Simulation summary

TaWCN (space group Pmm2); HSE12; calculated band gap 0.00 eV
AsCu₃Se₄ (space group P4̄3m); PET-OMAD-S (machine-learned potential); volume 21.0 Å³/atom
CGaNSi (space group P3m1); WC; calculated smallest direct gap 2.756 eV
TiTaCu₂ intermetallic (space group Fm3̄m); DFT (PBEsol); volume 14.2 Å³/atom
AuRhCu₂ intermetallic (space group P4/mmm); LAK; density of states within about 0.2 eV of the Fermi level 0.772 states/eV per atom; mean Fermi velocity 3.335 10⁵ m/s
baria (BaO) (space group P6₃/mmc); HISS+SOC; volume 24.5 Å³/atom
BaPt₂Zn₂ intermetallic (space group I4/mmm), +2.25% shear strain between [100] and [001]; DFT (r2SCAN); mean distance to the nearest neighbour 2.728 Å; shortest distance from Pt to its first shell of neighbours 2.573 Å; longest distance from Pt to its first shell of neighbours 2.720 Å
lithium lutetium aluminum oxide (Li₂LuAlO₄) (space group I4̄2m); PET-OMAD-S (machine-learned potential) (remark: doubtful: it relaxed to a cell whose proportions differ from the given one's by over 8%); elastic constant C44 56.59 GPa; Poisson's ratio (Hill average) 0.261; longitudinal speed of sound in a polycrystal 5.261 km/s; transverse speed of sound in a polycrystal 2.990 km/s; elastic Debye temperature 450.0 K
diplatinum silicide (Pt₂Si) (space group I4/mmm); DFT (PBEsol); volume 14.2 Å³/atom; vs measured: volume 15.49 Å³/atom (diffraction)
Hf₃PtS₃Se₅ (space group P3m1), -1% biaxial strain in the (0001) plane; DFT-LDA (remark: doubtful: the gap is so narrow that the bands may be crossed or inverted); calculated smallest direct gap 0.950 eV
YRu2AsSi (space group I4mm); DFT (r2SCAN); calculated band gap 0.00 eV
As₃H₄PRa₄ (space group R3m); PET-MAD-S 1.6 (machine-learned potential); volume 27.3 Å³/atom
CdTiSO6 (space group P312); DFT (r2SCAN) (remark: without LO-TO splitting); highest zone-center phonon frequency 762 cm-1
TiCu3 (space group Pmmn), -1% uniaxial strain along [010]; DFT (r2SCAN); density of states within about 0.2 eV of the Fermi level 0.621 states/eV per atom; energy relative to the unstrained cell 0.527 meV/atom; uniaxial stress, positive in tension -1.398 GPa
La₂S₂Te (space group P3̄m1); DFT (PBEsol) (remark: without LO-TO splitting); highest zone-center phonon frequency 254 cm-1
GeNaP (space group R3m); DFT (PBEsol); volume 21.4 Å³/atom
indium aluminum oxide (InAlO₃) (space group R3m), at 6 GPa; DFT (r2SCAN); lowest optical phonon at the zone centre (negative if imaginary) 193.3 cm⁻¹; mean lattice thermal conductivity at 300 K 37.48 W/(m K); lattice thermal conductivity across the c axis at 300 K 39.92 W/(m K); lattice thermal conductivity along the c axis at 300 K 32.60 W/(m K); mean lattice thermal conductivity at 300 K with a single isotope of each element 37.57 W/(m K)
ordered Hf₁.₅Zr₀.₅Sn (space group P4̄m2); r²SCAN+SOC; volume 22.4 Å³/atom
aluminum orthoniobate (AlNbO₄) (space group I4₁md); DFT (PBEsol); static dielectric constant 93.2; vs measured: AlNbO4 (C2/m): static permittivity 12 (ceramic, at microwave frequency)
Si7C (space group Pm); DFT-LDA; formation energy 0.17 eV/atom
CoNi₂Ga intermetallic (space group P4/mmm); vdW-DF-cx; density of states within about 0.4 eV of the Fermi level 1.223 states/eV per atom; spin polarisation near the Fermi level -61.00 %; largest spin moment on one atom 1.297 μB
RhMn intermetallic (space group R3̄m); hybrid DFT (HSE06) (remark: not the ground state; doubtful); density of states within about 0.2 eV of the Fermi level 0.779 states/eV per atom; mean Fermi velocity 4.875 10⁵ m/s
Ba₂Cl₂Te (space group P3̄m1); HSE06+BSE; binding energy of the lowest direct exciton 0.622 eV; energy of the lowest bright exciton 3.396 eV; refractive index at 589 nm with excitons 2.246
PbSSe₂TeZn₃ (space group Cm), on the lattice of CdZn3Se2STe; hybrid DFT (HSE06); lowest optical phonon at the zone centre (negative if imaginary) 28.49 cm⁻¹
zinc silver antimonide (ZnAgSb) (space group P4/nmm); PET-OMat-S (machine-learned potential) (remark: without LO-TO splitting); highest zone-center phonon frequency 143 cm-1
Cd4SeSPo2 (space group I-4); optB88-vdW; calculated band gap 0.00 eV
loellingite iron diarsenide, at 2 GPa; PBEsol+DMFT; largest lasting moment of a d shell in the paramagnet 0.267 μB; largest instantaneous moment of a d shell 1.638 μB
magnesium scandium tantalum oxide (Mg₂ScTaO₆) (space group R3); r²SCAN+rVV10; volume 10.9 Å³/atom
ordered Ti₂Mo₀.₅W₀.₅Al₃ (space group C2/m); DFT (r2SCAN); density 5.617 g/cm³; mean distance to the nearest neighbour 2.701 Å; lattice constant a 8.118 Å; lattice constant b 8.414 Å; lattice constant c 5.844 Å; β of the conventional cell 110.3 °
Ag₂CaSSiTe₃ (space group Cm); DFT (PBEsol); volume 28.0 Å³/atom
MgHfPd₂ intermetallic (space group P4/mmm); DFT (PBEsol); elastic constant C13 86.39 GPa; elastic constant C33 134.3 GPa; elastic constant C44 50.12 GPa; Drude plasma energy (mean over directions) 5.832 eV; Drude plasma energy (in the basal plane) 5.697 eV; Drude plasma energy (along c) 6.094 eV
cadmium zinc sulfide (CdZn₂S₃) (space group I4̄m2), +0.75% biaxial strain in the (001) plane; SCAN; mean electron effective mass 0.18 m_e